First-principles data

[DFT-r2SCAN] Bi2 F1 O5 Ta1 in Pca2_1, #29: formation energy = -2.27 eV/atom
[DFT-r2SCAN] B2 Co1 Ir1 Y1 in I-4m2, #119: formation energy = -0.65 eV/atom
[r²SCAN+D4] Br1 Dy1 S1 in Pmmn, #59: formation energy = -2.31 eV/atom
[DFT-r2SCAN] O3 Ra1 Sb1 in Fm-3m, #225: formation energy = -2.13 eV/atom
[rev-vdW-DF2] TlIF in C2/m: formation energy = -1.15 eV/atom
[r²SCAN+rVV10] Ba1 Cr2 O8 Rb1 Tl1 in R3m, #160: formation energy = -2.23 eV/atom
[DFT-r2SCAN] Li2ZnW2N4 in P3m1: formation energy = -0.62 eV/atom
[r²SCAN+rVV10] Li3BN2 in C2/c: formation energy = -0.96 eV/atom; vs measured: Li3BN2 (P42/mnm): formation enthalpy = -534 kJ/mol (give or take 0.029)
[DFT-r2SCAN] Ge4 K1 La1 in P-3m1, #164: formation energy = -0.49 eV/atom
[DFT-r2SCAN] B1 F5 In2 in Pnnm, #58: formation energy = -2.49 eV/atom
[DFT-r2SCAN] Al2 Ir1 Pt4 Si1 in Pbam, #55: formation energy = -0.79 eV/atom
[DFT-HSE06] Al1 Ga1 In2 O6 in P-6m2, #187: formation energy = -2.07 eV/atom
[DFT-r2SCAN] Ag2 Ba1 Sn2 in I4/mmm, #139: formation energy = -0.43 eV/atom
[DFT-r2SCAN] HfNb6Pt in P4mm: formation energy = -0.24 eV/atom
[DFT-r2SCAN] N3 Y1 Zr2 in I4/mmm, #139: formation energy = -1.92 eV/atom
[DFT-r2SCAN] C1 Cl1 N1 Pb1 S1 in Pnma, #62: formation energy = -0.38 eV/atom
[DFT-r2SCAN] Ba4MgAg2Pb in I4/mmm: formation energy = -0.31 eV/atom
[DFT-r2SCAN] beta-diarsenic tritelluride: formation energy = 0.02 eV/atom; vs measured: As2Te3 (monoclinic, C2/m): formation enthalpy = -37.7 kJ/mol, or -0.0781 eV/atom (298.15 K)
[DFT-PBEsol] Co1 Li2 O4 Rh1 in P2/m, #10: formation energy = -1.40 eV/atom
[DFT-r2SCAN] Ca3SbN in P63/mmc: formation energy = -1.29 eV/atom
[DFT-r2SCAN] KMn2SbSe in I4mm: formation energy = -0.77 eV/atom
[DFT-PBE] Li2 Pd1 Se2 in Immm, #71: formation energy = -0.80 eV/atom
[DFT-PBE] B4 Os1 Re1 in P-6m2, #187: formation energy = -0.35 eV/atom
[r²SCAN+rVV10] Bi4 K1 Li2 Na2 in I4mm, #107: formation energy = -0.44 eV/atom
[DFT-r2SCAN] Ag2 Ca1 Mg1 in Fm-3m, #225: formation energy = -0.22 eV/atom
[r²SCAN+rVV10] BaCuSn2 in Cmcm: formation energy = -0.53 eV/atom
[DFT-r2SCAN] pyrite-type ruthenia: formation energy = -1.12 eV/atom; vs measured: RuO2 (P42/mnm): formation enthalpy = -305 kJ/mol
[DFT-r2SCAN] Cs1 N6 Rb1 in R-3m, #166: formation energy = -0.15 eV/atom
[r²SCAN+rVV10] Ba5 H2 I4 O2 in Ama2, #40: formation energy = -2.08 eV/atom
[r²SCAN+rVV10] SbCl5 in P63/mmc: formation energy = -0.88 eV/atom
[DFT-r2SCAN] Ga2 Ru1 Sn1 in P4_2/mnm, #136: formation energy = -0.15 eV/atom
[DFT-r2SCAN] HoScB4 in Pmmm: formation energy = -0.77 eV/atom